Calculated properties

PBE+D3(BJ) predicts that Li2SrSnS4 (space group I-42m, #121) (+1.2% strain applied along the [100] axis) has an average volume per atom of 22 Å³/atom. Experiment gives unstrained Li2SrSnS4 (I-42m) a volume of 21.94 Å³/atom (296 K, diffraction).

DFT (PBE) predicts that VZn2Al (space group P4/mmm, #123) (biaxial ε_∥ = -2%, (100) plane) has an average volume per atom of 14 Å³/atom.

DFT (r2SCAN) predicts that CsMgF3 (space group Pm-3m, #221) has an average volume per atom of 15 Å³/atom.

PBE+D3(BJ) gives Ga2Al2SbAs3 (space group Cm, #8) an average volume per atom of 25 Å³/atom.

DFT (PBE) predicts that Cu2InGaO5 (space group P6_3/mmc, #194) has an average volume per atom of 12 Å³/atom.

rev-vdW-DF2 gives Bi2Te2S (space group R3m, #160) an average volume per atom of 32 Å³/atom. Measurements on Bi2Te2S (R-3m) find a volume of 32.29 Å³/atom (diffraction).

vdW-DF2 predicts that zinc-blende GaSb (space group F-43m, #216) (biaxial ε_∥ = +4.5%, (001) plane) has an average volume per atom of 36 Å³/atom.

PBE+U predicts that SrV4O7 (space group C2/c, #15) has an average volume per atom of 16 Å³/atom.